Crystal  Space group  Case  Method  Remark  Calculated band gap [eV]  experiment
YbLiTe2  R-3m  -  HSEsol  4f levels left out  1.47  -
GeSi5  P3m1  -  GW (G₀W₀@PBEsol)  -  0.79  -
AlPu3  P4mm  -  HSE06  -  0.00  -
IrCu5  R32  -1.5% biaxial strain in the (10-10) plane  HSE06  -  0.00  -
Ge3SSe3Te2  P3m1  -1.2% biaxial strain in the (0001) plane  r2SCAN+rVV10  -  0.00  -
AgAu3Bi4O8  Imm2  -  HSE06  -  2.17  -
InBSbAs  Pmm2  -  sX-LDA  -  0.00  -
C14 Co3Mo2Si  -  at the lattice parameters of Mn2Co3Si  PBEsol  -  0.00  -
RuW5Ta6  Immm  -  HISS  -  0.00  -
Be2Zn2TeS3  Cm  -  HSE06  -  2.19  -
In2SrS4  I422  -  HSE06  -  3.33  -
CF4 phase II  -  +0.5% (001) biaxial strain  GW (G₀W₀@r2SCAN)  -  14.62  -
Zn2CoFeHf8  I4/mmm  -  HSE06  -  0.00  -
Ga2SbNAs2  P3m1  -  HSE06  -  0.00  -
WAl2O6  P-31m  -  HSE06  -  3.85  -
RaSrCaFeS6  F-43m  spins alternating (001) planes  HSE06  -  0.00  -
orthorhombic SnTi3  -  -1.5% (001) biaxial strain  r2SCAN  -  0.00  -
Cu2GaAlS4  I-4  -  LC-ωPBE  -  7.60  -
CuOBr  Pna21  -  rVV10  -  0.00  -
KNp2Se6  Immm  -  HISS  -  0.00  -
MnSiN2  P63/mmc  at the lattice parameters of MnCN2  PBEsol+DMFT  -  0.00  unstrained MnSiN2 (Pna21): band gap 3.5 eV (powder, diffuse reflectance)
MgHfN2  P3m1  -1.5% biaxial strain in the (11-20) plane, other dimensions held  HSE06  -  3.48  -
Sn2Ir  Fm-3m  -  rSCAN  -  0.00  band gap 0 eV (a metal, no gap)
Al2Co4RuCr  R-3m  -  r2SCAN  -  0.00  -
Co6TiGe6  P6/mmm  under uniaxial strain of -1.5% in the [0001] direction  HSE06  -  0.00  -
CoMn2Ge  P4/mmm  +3% (001) biaxial strain  rVV10  -  0.00  -
C7H6ClNO2  P-1  pressurized to 3 GPa  HSE06+D3  -  4.46  -
MnFe4Pd2Ni  P4/mmm  +2.4% uniaxial strain along [100]  MGGAC  -  0.00  -
HgPb4STe4  I4mm  -  TM  -  0.00  -
Cu4Au5Pd  Cmmm  -  HSEsol  -  0.00  -
MnLiCs2H6  P-3m1  -  HSE06  -  2.88  -
NiLaMg2Ba  P4/mmm  -  HSE06  -  0.00  -